Computed values

## rhombohedral ScSbSe2Te (#160)
PET-OMat-S+D3(BJ) (machine-learned potential) results
mean atomic volume: 26.2 Å³/atom

## tetragonal ordered Mg0.4Cd0.2Hg0.4S (#119)
SevenNet-l3i5+D3(BJ) (machine-learned potential) results
mean atomic volume: 24.3 Å³/atom

## orthorhombic MoFe (#67)
EAM (force field) results
mean atomic volume: 13.9 Å³/atom

## monoclinic Si7Ge4Sn3 (#8)
PET-MAD-S 1.6 (machine-learned potential) results
mean atomic volume: 23.7 Å³/atom

## rock-salt CsCl (#225)
MACE-MPA-0 (machine-learned potential) results
mean atomic volume: 43.7 Å³/atom
expt.: volume 43.24 Å³/atom (diffraction)

## hexagonal-diamond Ge (P63/mmc)
DFT (PBEsol) results
mean atomic volume: 23.0 Å³/atom
expt.: Ge (Fd-3m): volume 22.63 Å³/atom (298 K, diffraction)

## bcc Fe (Im-3m)
r2SCAN meta-GGA results
mean atomic volume: 11.9 Å³/atom
expt.: volume 11.78 Å³/atom (diffraction)

## MgAg2La (Fm-3m)
r2SCAN meta-GGA results
mean atomic volume: 23.6 Å³/atom

## tetragonal ordered Sc0.6In0.2Al0.2N (#107)
DFT (PBEsol) results
mean atomic volume: 11.0 Å³/atom

## Ca2N (R-3m)
DFT-LDA results
mean atomic volume: 22.6 Å³/atom
expt.: volume 24.02 Å³/atom (298 K, diffraction)

## rhombohedral ordered LiTa0.5Nb0.5O3 (#146)
LAK results
mean atomic volume: 11.5 Å³/atom

## Mg3AsSb (Pmm2)
DFT (PBE) results
mean atomic volume: 27.0 Å³/atom